r2SCAN predicts that Nb2Pt intermetallic (space group #140) has a cell volume per atom of 18 Å³ per atom.

PBEsol gives cobalt hafnium silicide (Co2HfSi2) (space group #139) (under an applied pressure of 6 GPa) a cell volume per atom of 13 Å³ per atom.

OFR2 predicts that FeCoNi2 intermetallic (space group #123) has a cell volume per atom of 11 Å³ per atom.

vdW-DF3-opt2 gives rubidium sodium indium iodide (Rb2NaInI4) (space group #10) a cell volume per atom of 43 Å³ per atom.

PBEsol predicts that L12 Pd3Sn (space group #221) (+1.2% isotropic strain within the (001) plane) has a cell volume per atom of 16 Å³ per atom. In the lab, unstrained Pd3Sn (Pm-3m) shows a volume of 15.61 Å³/atom (diffraction).

SCAN+rVV10 predicts that Cd2ZnS2Se (space group #44) has a cell volume per atom of 24 Å³ per atom.

PET-OMat-S (machine-learned potential) predicts that calcium palladium copper phosphide (CaPdCuP2) (space group #119) has a cell volume per atom of 16 Å³ per atom.

SevenNet-l3i5 (machine-learned potential) predicts that cesium gold fluoride (CsAuF6) (space group #148) (-1% isotropic strain within the (10-10) plane) has a cell volume per atom of 19 Å³ per atom.

SevenNet-0+D3(BJ) (machine-learned potential) predicts that mercury magnesium telluride (HgMg3Te4) (space group #38) has a cell volume per atom of 34 Å³ per atom.

HSE06 predicts that lutetium nitride (LuN) (space group #216) has a cell volume per atom of 17 Å³ per atom. Measurements on LuN (Fm-3m) find a volume of 13.53 Å³/atom (diffraction).

HSE06 predicts that Ca4RuIrRh2N4 (space group #69) has a cell volume per atom of 16 Å³ per atom.

HSE06 predicts that zirconium palladium hydride (Zr2PdH2) (space group #139) has a cell volume per atom of 13 Å³ per atom.